First-principles data

According to r2SCAN, orthorhombic CNbV<sub>2</sub> (space group Cmcm) has an elongation of the equilibrium crystal shape of 1.01, a Wulff shape flatness of 1.106, a fraction of the Wulff shape covered by the predominant {hkl} family of 18 %, a weighted surface energy of the Wulff shape of 3.03 J/m^2, a formation energy of a 5-nanometer particle of -0.144 eV atom⁻¹ and a sphericity of the Wulff shape of 0.97.
At the r2SCAN level, a monoclinic ordered Mg<sub>1.5</sub>Cd<sub>0.5</sub>Au<sub>3</sub>(10-2) slab (space group P2<sub>1</sub>/m) shows a surface energy γ of 0.85 J/m^2.
At the r2SCAN level, tetragonal CaGa<sub>2</sub>Pt<sub>4</sub> (space group P4<sub>2</sub>/mnm) shows an E<sub>f</sub> of -0.83 eV atom⁻¹.
At the r2SCAN level, a hexagonal HScSn(10-11) slab (space group P-6m2) shows a surface energy γ of 1.09 J/m^2.
According to r2SCAN, tetragonal CaPtSi<sub>3</sub> (space group I4mm) has a mean atomic volume of 17.6 A^3/atom.
According to r2SCAN, orthorhombic As<sub>2</sub>MnSr<sub>2</sub> (space group Ibam) (remark: another defect is cheaper) has a lowest formation energy of an A<sub>B</sub> + B<sub>A</sub> antisite defect pair of 3.37 eV.
At the HSE06 level, hexagonal AlO<sub>3</sub>Y (space group P6<sub>3</sub>cm) shows a calculated direct gap E<sub>g</sub>^dir of 5.69 eV and a bandgap calculated with spin–orbit coupling (SOC) of 5.69 eV.
At the r2SCAN level, hexagonal BCa<sub>3</sub>O<sub>3</sub>Sb (space group P6<sub>3</sub>/mmc) shows an E<sub>f</sub> of -2.60 eV atom⁻¹.
According to r2SCAN, monoclinic C<sub>4</sub>Nb<sub>4</sub>Ta (space group Cm) has a mean atomic volume of 12.3 A^3/atom.
At the r2SCAN level, a hexagonal CdMgPt(0001) slab (space group P6<sub>3</sub>/mmc) shows a work function of 3.95 eV.
At the the study of a defect (r²SCAN, against HSE06's band edges) level, a Ni dopant on a Bi site in cubic Bi<sub>12</sub>O<sub>20</sub>Sn (space group I23) shows a defect formation energy E<sub>f</sub> (E<sub>F</sub> at midgap, most favorable chemical potentials) of 1.53 eV.
According to r²SCAN+rVV10, with faces that a learned potential relaxed and DFT didn't, hexagonal InNbS<sub>2</sub> (space group P-6m2) has an E<sub>form</sub> of a 5 nm particle from MLFF-relaxed slabs not re-relaxed in DFT of -0.913 eV atom⁻¹.
According to r2SCAN, orthorhombic AlScSi (space group Cmcm) has an elongation of the equilibrium crystal shape of 1.1, a Wulff shape flatness of 1.04, a fraction of the Wulff shape covered by the predominant {hkl} family of 49 %, a weighted surface energy of the Wulff shape of 1.26 J/m^2, a formation energy of a 5-nanometer particle of -0.434 eV atom⁻¹ and a sphericity of the Wulff shape of 0.92.
According to DD-r²SCANH with spin-orbit coupling, monoclinic FNbO<sub>2</sub> (space group Cc) has a lowest direct band-to-band transition energy minus band gap in DD-r2SCANH of 0.00 eV.
At the r2SCAN level, ZnInAsTe (space group R3m) shows a calculated density of 5.56 g/cm³, an energy relative to the most stable decomposition products of 10 meV/atom and an atomization energy per atom of 2.72 eV atom⁻¹.
According to the study of a defect (r²SCAN+rVV10, against HSE06's band edges), As on S's site in MoSeS (space group P-3m1) has a defect formation energy E<sub>f</sub> (E<sub>F</sub> at midgap, most favorable chemical potentials) of 0.30 eV.
According to r²SCAN+rVV10, monoclinic HfTe<sub>4</sub> (space group P2<sub>1</sub>/m) (remark: with spin-orbit coupling) has an energy relative to the most stable decomposition products of 31 meV/atom.
At the r2SCAN level, Mg8RuIr7F48 (space group R-3) shows a K<sub>0</sub> of 32 GPa.
At the r²SCAN+rVV10 level, monoclinic O<sub>4</sub>Y<sub>2</sub> (space group C2/m) shows a mean atomic volume of 12.8 A^3/atom. In experiments on O4Y2 (P21/c), the volume is 17.16 Å³/atom (diffraction).
According to r²SCAN+rVV10, 10H-CSi (space group P3m1) has a calculated density of 3.23 g/cm³, an energy relative to the most stable decomposition products of -324 meV/atom and an atomization energy per atom of 6.59 eV atom⁻¹. As measured, CSi (2H wurtzite, P63mc) has a density of 3.2 g/cm³ (single crystal, X-ray density, X-ray diffraction). As measured, CSi (phase not stated) has a cohesive energy of 1230 kJ/mol, or 6.374 eV per atom.
At the r²SCAN+rVV10 level, AgCuZnGeTe4 (space group I-4) shows a mean atomic volume of 28.3 A^3/atom.
At the r2SCAN level, rhombohedral ordered PbSe<sub>0.25</sub>S<sub>0.75</sub> (space group R-3m) shows a magnetic moment of 0.00 μB per atom.
At the r2SCAN level, orthorhombic N<sub>5</sub>Sc<sub>4</sub>Ti (space group Immm) shows an elongation of the equilibrium crystal shape of 1, a Wulff shape flatness of 1, a weighted surface energy of the Wulff shape of 1.356 J/m^2, a formation energy of a 5-nanometer particle of -1.991 eV atom⁻¹ and a sphericity of the Wulff shape of 0.81.
According to HSE06+MBD-FI (on r²SCAN+rVV10's structures), orthorhombic PdS<sub>2</sub> (scheme: MBD-FI, parts: layers) has a HSE06+MBD-FI exfoliation energy of 24.1 meV/Å².